Simulation summary

DFT-LDA gives ordered Cs<sub>0.5</sub>Rb<sub>0.5</sub>CdP (P4mm, no. 99) an average volume per atom of 26.5 Å3/atom. DFT (r2SCAN) predicts that Na2YSbS4 (P2/m) has a mean distance d<sub>avg</sub> of the 6 nearest atoms from the S site of 2.836 Å. DFT (PBEsol) predicts that AgCuTlInSe<sub>4</sub> (I-4, no. 82) has a lowest optical phonon frequency at Γ (imaginary shown as negative) of 36.22 1/cm. DFT (PBEsol) gives MgScTa (I4mm, no. 107) a second-order elastic constant C<sub>13</sub> of 40.81 GPa, a second-order elastic constant C<sub>33</sub> of 131.1 GPa, a second-order elastic constant C<sub>44</sub> of 46.50 GPa, a free-carrier plasma energy averaged over all directions of 2.792 eV, an ω<sub>p</sub> (basal plane) of 3.095 eV and an unscreened plasma frequency along c of 2.059 eV. DFT (r2SCAN) gives ZrGe4SiN8 (R3m) a lowest optical phonon frequency at Γ (imaginary shown as negative) of 91.90 1/cm, an isotropic average of the lattice thermal conductivity tensor at 300 K of 7.827 W/m-K, a phonon thermal conductivity κ<sub>ph</sub> in the plane normal to c at 300 K of 7.731 W/m-K, a lattice thermal conductivity κ<sub>L</sub> along c at 300 K of 8.017 W/m-K and an isotopically pure lattice thermal conductivity κ<sub>pure</sub> at 300 K, averaged over x, y and z of 7.956 W/m-K. hybrid DFT (HSE06) predicts that LaZnPO (P4/nmm, no. 129) has a calculated E<sub>g</sub>^dir of 1.331 eV. When it is measured, the band gap is 1.5 eV (approximate). MACE-MPA-0 (machine-learned potential) gives MnRuAs4 (P2/m) a Voigt–Reuss–Hill shear modulus of 76.09 GPa, a VRH-averaged elastic modulus E of 177.9 GPa, a VRH Poisson's ratio of 0.169, a longitudinal sound speed in the polycrystalline material of 5.062 km/s, a polycrystalline shear wave velocity of 3.194 km/s and a Debye temperature from elastic constants of 407.7 K. DFT (PBEsol) gives Ta<sub>2</sub>Au<sub>2</sub>In (I4/mmm, no. 139) an average DOS within approximately ±0.2 eV of the Fermi level of 0.859 states/eV per atom, a free-carrier plasma energy averaged over all directions of 5.319 eV, an ω<sub>p</sub> (basal plane) of 5.800 eV, an unscreened plasma frequency along c of 4.195 eV, a product of resistivity and electron mean free path, averaged over directions of 8.921 10⁻¹⁶ Ω m² and an in-plane ρλ product of 7.623 10⁻¹⁶ Ω m². DFT-LDA predicts that ordered Cd<sub>0.75</sub>Zn<sub>0.25</sub>S<sub>0.25</sub>Te<sub>0.75</sub> (R3m, no. 160) has a calculated E<sub>g</sub>^dir of 0.202 eV. DFT (PBEsol) predicts that PtZn<sub>2</sub>In (I-4m2, no. 119) (using the PtAu<sub>2</sub>In cell parameters) has an average DOS within approximately ±0.2 eV of the Fermi level of 0.318 states/eV per atom, an average Fermi velocity of 7.869 10⁵ m/s, a free-carrier plasma energy averaged over all directions of 5.993 eV, an ω<sub>p</sub> (basal plane) of 6.616 eV, an unscreened plasma frequency along c of 4.494 eV and a product of resistivity and electron mean free path, averaged over directions of 14.77 10⁻¹⁶ Ω m². DFT-LDA gives H4NF (P63mc) (at 9 GPa) an average volume per atom of 7.2 Å3/atom. When H4NF (P63mc) at ambient pressure is measured, the volume is 10.17 Å³/atom (diffraction). DFT (PBEsol) predicts that KAlSbH (R3m, no. 160) has an average volume per atom of 25.5 Å3/atom. hybrid DFT (HSE06) predicts that ordered CuSn<sub>0.5</sub>Ge<sub>0.5</sub>As<sub>2</sub> (I-4, no. 82) has an average volume per atom of 22.7 Å3/atom. RS-DDH gives N<sub>2</sub>S<sub>3</sub>O<sub>2</sub> (C2/c, no. 15) (4 GPa) a calculated E<sub>gap</sub> of 2.32 eV. hybrid DFT (HSE06) predicts that ordered Hg<sub>0.5</sub>Zn<sub>0.5</sub>BeSSe (Cmm2, no. 35) has an average volume per atom of 19.7 Å3/atom. r2SCAN-L gives CsNaMgO<sub>2</sub> (C2/c, no. 15) an average volume per atom of 16.6 Å3/atom.